DFT results

Crystal; Symmetry; Method; Volume [Å³/atom]; measured
Pt₂CuIn; No. 123; GGA-PBEsol; 15.2; -
H₄NF; No. 186; r²SCAN; 10.0; volume = 10.17 Å³/atom (diffraction)